r2SCAN meta-GGA run on Li3AcP2 in P-3m1, trigonal finished: electron mass (in the ab plane) = 0.34 m_e, electron mass (along c) = 0.55 m_e
r2SCAN+rVV10 run on BaAgSeBr in R-3m, rhombohedral finished: electron mass (in the ab plane) = 0.29 m_e, electron mass (along c) = 0.60 m_e
r2SCAN+rVV10 run on RbYMgBr6 in P-31c finished: electron mass (in the ab plane) = 2.3 m_e, electron mass (along c) = 13 m_e
r2SCAN+rVV10 run on C16H20N10O4S2Zn in P-1, triclinic finished: electron mass (along b) = 2.8 m_e, electron mass (at 24° from [1−11]) = 30 m_e
r2SCAN+rVV10 run on C10H26O6P2Sn in P-1 finished: electron mass (along [110]) = 1.7 m_e, electron mass (at 33° from [1−10]) = 3.3 m_e, electron mass (at 12° from [1−11]) = 4.7 m_e
r2SCAN+rVV10 run on C14H12Br2S3 in P21212, orthorhombic finished: electron mass (along c) = 3.1 m_e, electron mass (along a) = 6.2 m_e, electron mass (along b) = 13 m_e
r2SCAN+U+rVV10 run on NiMn2O6 in C2/m finished: electron mass (along c) = 1.5 m_e, electron mass (normal to the bc plane) = 1.6 m_e, electron mass (along b) = 1.6 m_e
r2SCAN+rVV10 run on C16H14 in P21, monoclinic finished: electron mass (along b) = 1.4 m_e, electron mass (along a) = 2.8 m_e
r2SCAN meta-GGA run on Li3Sc2AlS6 in C2/m, monoclinic finished: electron mass (at 5° from a) = 0.48 m_e, electron mass (along b) = 0.50 m_e, electron mass (at 5° from the normal to the ab plane) = 4.2 m_e
r2SCAN+rVV10 run on Cs6PbBr8 in R-3, rhombohedral finished: electron mass (in the ab plane) = 2.8 m_e, electron mass (along c) = 6.5 m_e
r2SCAN meta-GGA run on CaTaBO5 in C2/c finished: electron mass (at 6° from c) = 0.58 m_e, electron mass (along b) = 2.9 m_e, electron mass (at 6° from the normal to the bc plane) = 4.9 m_e
r2SCAN+rVV10 run on LiI·2H2O in P-1, triclinic finished: electron mass (at 20° from a) = 0.34 m_e, electron mass (at 19° from the normal to the ab plane) = 0.41 m_e, electron mass (at 17° from [1−10]) = 0.47 m_e
r2SCAN meta-GGA run on open-framework Si (Si24) finished: electron mass (along a) = 0.12 m_e, electron mass (along c) = 0.94 m_e, electron mass (along b) = 2.4 m_e [measured: Si (Fd-3m): electron mass = 0.191 mₑ (the transverse mass), electron mass = 0.26 mₑ (a conductivity mass)]
r2SCAN+rVV10 run on Cs4HTeI in I4mm, tetragonal finished: electron mass (in the ab plane) = 0.36 m_e, electron mass (along c) = 0.70 m_e
r2SCAN+rVV10 run on Sr5In2As6 in Pbam, orthorhombic finished: electron mass (along c) = 0.23 m_e, electron mass (along b) = 0.23 m_e, electron mass (along a) = 1.1 m_e
r2SCAN+rVV10 run on C2H9N4O5P in P-1, triclinic finished: electron mass (along a) = 1.9 m_e
r2SCAN+rVV10 run on C11H11ClN2O2S in P-1, triclinic finished: electron mass (at 6° from [110]) = 4.7 m_e, electron mass (at 10° from the normal to the ab plane) = 9.1 m_e, electron mass (at 13° from [1−10]) = 22 m_e
r2SCAN meta-GGA run on TiP2S6 in P42/m, tetragonal finished: electron mass (in the ab plane) = 2.5 m_e, electron mass (along c) = 1.4 m_e
r2SCAN+U run on AgCrF6 in P-1, triclinic finished: electron mass (at 42° from a) = 2.8 m_e, electron mass (at 22° from the normal to the ac plane) = 8.2 m_e, electron mass (at 42° from the normal to the bc plane) = 24 m_e
r2SCAN meta-GGA run on SrCaCu2H6 in C2/c, monoclinic finished: electron mass (at 3° from c) = 0.22 m_e, electron mass (along b) = 0.48 m_e, electron mass (at 3° from the normal to the bc plane) = 0.85 m_e
r2SCAN+rVV10 run on Tl3YBi2S6 in C2/m, monoclinic finished: electron mass (at 8° from [10−1]) = 0.20 m_e, electron mass (across that direction) = 0.35 m_e
r2SCAN+rVV10 run on CsBiMgTe3 in P21/m, monoclinic finished: electron mass (along b) = 0.13 m_e, electron mass (at 4° from a) = 0.65 m_e, electron mass (at 4° from the normal to the ab plane) = 4.8 m_e
r2SCAN meta-GGA run on KNa2Ag3P2 in R-3m finished: electron mass (in the ab plane) = 0.23 m_e, electron mass (along c) = 1.1 m_e
r2SCAN+rVV10 run on KTl2NdBr6 in R3, rhombohedral finished: electron mass (in the ab plane) = 2.5 m_e, electron mass (along c) = 1.7 m_e
r2SCAN meta-GGA run on La2HfO5 in Pnma, orthorhombic finished: electron mass (along a) = 1.0 m_e, electron mass (along b) = 2.8 m_e, electron mass (along c) = 11 m_e
r2SCAN+rVV10 run on Cs2CuI8 in P-1, triclinic finished: electron mass (along a) = 0.52 m_e, electron mass (at 19° from [01−1]) = 5.8 m_e
r2SCAN+rVV10 run on Nd3N2SeBr in Pnma finished: electron mass (along b) = 0.42 m_e, electron mass (along c) = 6.0 m_e, electron mass (along a) = 6.9 m_e
r2SCAN+rVV10 run on AsOF3 in P1, triclinic finished: electron mass (at 2° from a) = 0.48 m_e, electron mass (at 7° from the normal to the ac plane) = 0.96 m_e, electron mass (at 7° from c) = 1.0 m_e
r2SCAN meta-GGA run on CsLaTa2O7 in P4/mmm finished: electron mass (in the ab plane) = 0.38 m_e
r2SCAN+rVV10 run on MnH2C6O4S in C2/c, monoclinic finished: electron mass (normal to the ab plane) = 4.5 m_e, electron mass (along b) = 9.4 m_e, electron mass (along a) = 12 m_e
r2SCAN+U run on Li2Mn3SbO8 in C2/m finished: electron mass (at 19° from a) = 0.83 m_e, electron mass (along b) = 1.5 m_e, electron mass (at 19° from the normal to the ab plane) = 1.9 m_e
r2SCAN+rVV10 run on KTaI3Cl3 in R3m, rhombohedral finished: electron mass (in the ab plane) = 1.4 m_e, electron mass (along c) = 1.5 m_e